Crystal, Symmetry, System, Theory, Remark, Result, experiment
tetragonal magnesium germanium diphosphide (MgGeP2), I-42d, -, GGA-PBEsol, -, median energy of optical excitations 4.096 eV, -
tetragonal Ba3SrNi2P2O12, P-4m2, -, CHGNet 0.3.0 (machine-learned potential), -, wavenumber of the lowest-lying optical phonon at the Brillouin zone centre (negative if imaginary) 62.21 cm-1, -
monoclinic Ag2ZnSnSTe3, Cm, +2% (001) biaxial strain, HSE, -, calculated smallest valence-to-conduction band gap at the same k-point 0.441 eV, -
trigonal Cd2HgSe3, P3m1, at the lattice parameters of Cd2HgS3, r²SCAN, -, average nearest-neighbor distance 2.552 Å; Se-site bond length averaged over the 4 nearest neighbours 2.555 Å, -
trigonal In5AlN3Sb3, P3m1, -, r²SCAN, -, volumetric mass density 6.146 g/cm3; average nearest-neighbor distance 2.362 Å; lattice parameter along the a axis 3.651 Å; cell length c 23.60 Å; Sb-site bond length averaged over the 4 nearest neighbours 3.017 Å, -
hexagonal Hf4AuAsO2, P-6m2, -, MACE-MPA-0 (machine-learned potential), -, bulk modulus B0 140 GPa, -
monoclinic SrHg2InBi, C2/m, "+2% equibiaxial strain in (010), other strain components zero", r²SCAN, doubtful, DOS within ~0.2 eV of EF 0.217 states/eV per atom, -
orthorhombic LaPd3Ge, Imma, -, HSE, -, volume per atom 20.0 Å³/atom, -
HfW2VO8, C222, -, r²SCAN, "doubtful: a missing or small moment may come from starting with too little spin, or none", volumetric mass density 8.838 g/cm3; average nearest-neighbor distance 1.961 Å; lattice parameter along the a axis 5.604 Å; b lattice parameter 8.652 Å; cell length c 5.619 Å; W-site bond length averaged over the 6 nearest neighbours 2.006 Å, -
Ba2LuBiAu2Te6, C2/m, -, AM05, -, calculated bandgap 0.63 eV, -
monoclinic AISe (AgInSe2), Pm, "Pm ordered phase, 67% dissimilar pairs", OFR2, doubtful: it includes the strain energy of another functional's geometry, ΔE relative to the R3m configuration -61.78 meV per atom, -
monoclinic In4AlAs5, Cm, -1.5% (100) biaxial strain, HSE, -, calculated smallest valence-to-conduction band gap at the same k-point 0.901 eV; E_strain 4.713 meV per atom; ⟨σ∥⟩ (tension positive) -1.860 GPa, -
orthorhombic strontium molybdenum trioxide, -, "uniaxial ε_[001] = +1.5%, ε⊥ = 0", PBEsol+DMFT, -, max. long-lived d moment (PM state) 0.484 μB; maximum instantaneous local moment of a d shell 1.762 μB; quasiparticle mass enhancement 1/Z 1.498, -
trigonal Sr3TiAl2O9, P-3m1, -, GGA-PBEsol, -, volume per atom 11.2 Å³/atom, -
cubic TiCo4Pt, F-43m, -, r²SCAN+rVV10, doubtful, c44 87.38 GPa; largest atomic spin magnetic moment 1.876 μB; mL (most magnetic element) 0.044 μB; Poisson's ratio (Voigt–Reuss–Hill average) 0.328; vL (polycrystal) 5.493 km/s; vt (polycrystal) 2.778 km/s, -
tetragonal Cr2Cu5Ni, I4/mmm, -, r²SCAN+rVV10, -, DOS within ~0.2 eV of EF 0.409 states/eV per atom; spin polarization around the Fermi energy 43.18 %; largest atomic spin magnetic moment 3.464 μB, -
VWMoPd, I4mm, -, GGA-PBEsol, -, DOS within ~0.4 eV of EF 0.704 states/eV per atom, -
tetragonal ScPt5As, P4/mmm, -, MACE-MPA-0 (machine-learned potential), -, modulus of rigidity (Hill average) 64.94 GPa; Young's modulus (Voigt–Reuss–Hill average) 175.1 GPa; c11 259.3 GPa; c12 167.7 GPa; c13 149.5 GPa; c33 274.2 GPa, -
tetragonal Pd7In, I4/mmm, external pressure of 5 GPa, r²SCAN, -, DOS within ~0.2 eV of EF 1.150 states/eV per atom, -
cubic Cu3AsS4, P-43m, -1.6% (001) biaxial strain, GGA-PBEsol, -, calculated bandgap 0.00 eV, unstrained Cu3AsS4 (Pmn21): band gap 1.24 eV
orthorhombic LuFeGe2, Cmcm, -3% (001) biaxial strain, r²SCAN, -, first-shell Lu bond distance (max.) 3.452 Å; lattice strain perpendicular to the (001) planes 4.515 %, -
rhombohedral Al3NiS6, R-3, -, HSE, -, total magnetic moment per atom 0.10 μB per atom, -
CaTiS3, Pm-3m, -, LDA, -, Poisson's ratio (Voigt–Reuss–Hill average) 0.337; vL (polycrystal) 6.516 km/s; vt (polycrystal) 3.233 km/s; elastic-constant Debye temperature TD 397.8 K, -
Ga2Te5, C2/c, -, HLE16, doubtful, average electron effective mass 0.78 mₑ, -